Crystal	Symmetry	Case	Theory	Remark	Result	experiment
PrSc3(BO3)4	C2/c	(001) surface, ending in 2 O over Sc and, on the other side, ending in O over O and B	r2SCAN meta-GGA	-	average surface formation energy 0.95 J/m²; height of occupied surface states above the valence-band maximum (VBM) 0.77 eV; half the trace of the mean surface stress tensor (tensile positive) 1.4 N/m	-
GeP	P-3m1, trigonal	-	r2SCAN+rVV10	-	V/N 19.6 Å³ per atom	GeP (C2/m): volume 20.75 Å³/atom (90 K, diffraction)
CoAl₃(010) surface	Pnma, orthorhombic	Al termination above CoAl	r2SCAN meta-GGA	-	workfunction 3.69 eV	-
Lu₂TiO₅(001) surface	Pnma, orthorhombic	LuO termination above O, from the bulk band edges	r2SCAN meta-GGA	-	IP 5.67 eV	-
Cd₄Te₃Se(001) surface	Pmm2, orthorhombic	half a plane of Cd termination above TeSe, from the bulk band edges	HSE06 hybrid DFT	-	IP 5.57 eV	-
monoclinic HfO2	P21/c	Al on Hf's site next to Zr on Hf's site	HSE06 hybrid DFT	the host may rearrange around Al_Hf–Zr_Hf(+1)	total magnetisation (charge state +1) 2 μB	-
Y₃ScO₆	Ia-3, cubic	Zr-for-Y substitution	r2SCAN with HSE06 band edges	-	number of unpaired electrons in the +1 charge state 0.00; number of unpaired electrons in the 0 charge state 1; number of unpaired electrons in the -1 charge state 0.00	-
zircon-type HfSiO₄	-	Si–Si defect pair (Si_{Hf}–Si_{Hf})	PBE0	the host may rearrange around Si_Hf(+2)	binding energy of the complex for Si_{Hf}[+] + Si_{Hf}[2+] ⇌ (Si_{Hf}–Si_{Hf})[3+] (positive = bound) 1.67 eV	-
Ca₅Pt₄Au(001) surface	P4/mmm, tetragonal	Ca termination above Pt, Ca, Pt, Ca, Pt, Ca and Pt	r2SCAN meta-GGA	-	workfunction 2.96 eV	-
(GaₓB₁₋ₓ)₂Se₃ (x = 0.625)	Cc, monoclinic	random solid solution	r2SCAN meta-GGA	-	⟨dNN(Ga–Se)⟩ 2.42 Å; ⟨dNN(B–Se)⟩ 2.11 Å	-
SbO(AsO₄)	P2₁2₁2₁, orthorhombic	neutral As vacancy, As-rich	r2SCAN meta-GGA	-	ΔEf without atomic relaxation 12.49 eV; change in total magnetic moment 1 μB	-
Ba₅CrN₅(001) surface	C2/m, monoclinic	Ba termination above N	r2SCAN+rVV10	-	workfunction 2.40 eV	-